DFT results

[BEEF-vdW] V₅RuGa₂ (P4̄m2), neutral O in an interstitial position (Oᵢ), pure-element reservoirs, 32-atom supercell (remark: doubtful: it includes the strain energy of another functional's geometry): defect formation energy = -1.86 eV
[BEEF-vdW] Sr₂Au₄Zn₃Ga (C222), substitutional Al impurity at the Zn site (Al_Zn) (4-fold site), 1/9 substitution: density of states within about 0.4 eV of the Fermi energy = 0.432 states/eV per atom
[MACE-MPA-0 (machine-learned potential)] MnP-type nickel monosilicide: formation energy per atom = -0.51 eV/atom [measured: formation enthalpy -20.5 kcal/mol (298 K, listed as formation energy)]
[rev-vdW-DF2] β-GaSe (P63/mmc), Pt substituting for Se, 1 in 16: calculated largest eigenvalue gap in the neighborhood of the Fermi level = 0.753 eV, calculated E_gap (HOMO-LUMO) = 0.753 eV [measured: undoped GaSe (P63/mmc): band gap 2.0 eV]
[DFT-HSE06] alpha-spodumene (LiAlSi₂O₆), (001) surface, 9.8 Å thin film: ionization energy = 7.37 eV
[optPBE-vdW] Sr₂Ca₂Zn₃ (R3̄m): density of states within about 0.2 eV of the Fermi energy = 0.803 states/eV per atom
[DFT-PBEsol] PtAu₄Cu₅ (P4/mmm): volume = 14.0 Å^3/atom
[r²SCAN+D3(BJ)+SOC] stannite CZGSe (I4̄2m), substitutional P impurity at the Se site (P_Se), 1/16 substitution (remark: doubtful: it includes the strain energy of another functional's geometry): substitution energy E_sub = 0.72 eV
[mBEEF] WMoSe₂Te₂ (P3̄m1), substitutional vanadium impurity at the W site, 1/6 substitution (remark: doubtful: the moment doesn't fit the electron count, so bands are partly filled on this k-mesh): net μ_spin per cell = 0.608 μB, maximum site-projected spin moment = 0.992 μB
[DFT-HSE06] MnIr₃ (P6̄m2), substitutional Mo impurity at the Mn site (Mo_Mn), 1/9 substitution: density of states within about 0.4 eV of the Fermi energy = 0.678 states/eV per atom
[rev-vdW-DF2] TaMoSe₄ (Cm), 2D form, 1-layer: CBM depth below vacuum = 5.20 eV
[MACE-MPA-0 (machine-learned potential)] Zr₄FeGa (P4/mcc): bulk elastic modulus = 95 GPa
[AM05] Ta₂RuPt (C2/m), (001) surface, 4.8 Å thin film: workfunction = 4.58 eV
[DFT-PBEsol] Mo₃Cu (Pm3̄n): volume = 14.3 Å^3/atom
[DFT-HSE06] WV₂IrO₈ (Imm2), (010) surface, 9.9 Å thin film: workfunction = 5.49 eV
[DFT-HSE06] Zr₂FeIn (P4/mmm), (110) surface, 6.7 Å thin film (remark: doubtful: it includes the strain energy of another functional's geometry): surface energy per unit area = 1.50 J/m2